| Formula | Space group | System | Method | Remark | Result | experimental value |
|---|---|---|---|---|---|---|
| ordered Ga$_{1.5}$Al$_{0.5}$O$_{3}$ | Cm | - | WC | - | harmonic mean of the directional hole effective masses 3.361 m_e | - |
| MoSTe | - | sheet, -1% biaxial strain in its plane | HSE06@PBE | - | calculated direct band gap 2.087 eV | - |
| ordered Ga$_{0.25}$Al$_{0.75}$N | Pm | +2.25% biaxial strain in the (001) plane | WC | - | calculated band gap E$_{g}$ 3.13 eV | Ga0.25Al0.75N (alloy, wurtzite, P63mc): band gap = 5.25 eV (film, 300 K, deep-UV photoluminescence) |
| Sn3Ge3N8 | Pm | +2.25% biaxial strain in the (001) plane | BLYP | - | average electron effective mass 0.15 m_e | - |
| hafnium diselenide | - | ultrathin sheet | rVV10 | - | electron affinity χ 4.98 eV | - |
| palladium silicide | P6$_{3}$/mmc | at 20 GPa | DFT-PBEsol | - | cell volume per atom 12.8 Å³ per atom | Pd2Si (P-62m) at ambient pressure: volume = 13.94 Å³/atom (diffraction) |
| Ge3SiO8 | Cmmm | - | PBE0@PBE | - | calculated band gap E$_{g}$ 4.48 eV | - |
| Th3Tl5 | Cmcm | +1% biaxial strain in the (001) plane, other dimensions held | DFT-PBEsol | - | electronic density of states near the Fermi level (within about 0.4 eV) 0.632 states/eV per atom; ΔE vs. the undeformed cell 3.036 meV per atom; average in-plane stress (tensile positive) 1.720 GPa | - |
| Li2CoGeO4 | P2/m | -1% uniaxial strain along [010] | rigid-ion Morse (force field) | - | ΔE vs. the undeformed cell 0.848 meV per atom; uniaxial normal stress (compression negative) -3.077 GPa | - |
| ZrTi3O8 | Pmmm | - | revPBE | doubtful: it includes the strain energy of another functional's geometry | E$_{f}$ -2.89 eV atom⁻¹ | - |
| Ru$_{2}$CoNiSi$_{8}$ | P2/m | - | PET-OMat-S (machine-learned potential) | - | Voigt–Reuss–Hill shear modulus 34.17 GPa; Young's modulus (Voigt–Reuss–Hill average) 95.57 GPa; Hill-averaged Poisson ratio 0.398; longitudinal sound velocity v$_{l}$ (polycrystalline) 6.172 km/s; transverse acoustic velocity v$_{T}$ in polycrystalline form 2.536 km/s; elastic Debye temperature θ$_{D}$ 353.1 K | - |
| F$_{6}$K$_{2}$Th | P-62m, no. 189 | - | DFT (r2SCAN) | - | Voigt–Reuss–Hill shear modulus 21.96 GPa; Young's modulus (Voigt–Reuss–Hill average) 57.44 GPa; elastic stiffness c11 73.56 GPa; elastic stiffness c12 37.61 GPa; elastic stiffness c13 24.76 GPa | - |
| scandium tantalate | Pc | - | SevenNet-0 (machine-learned potential) | - | cell volume per atom 11.2 Å³ per atom | - |
| ordered AlTe$_{0.5}$Se$_{0.5}$ | R3m | +1.5% shear strain between [11-20] and [0001] | revTPSS | - | calculated direct band gap 1.588 eV | - |
| Li$_{2}$GeTeO$_{6}$ | R3 | - | HSEsol | - | calculated direct band gap 3.179 eV | band gap = 4.65 eV (powder, diffuse reflectance) |
| ordered InP$_{0.8}$As$_{0.2}$ | Imm2 | - | DFT-PBE | - | lattice constant a 4.248 Å; b 21.23 Å; c-axis lattice parameter 5.999 Å; density ρ 4.745 g/cm3; average nearest-neighbour interatomic distance 2.588 Å; smallest first-neighbour distance of phosphorus 2.579 Å | - |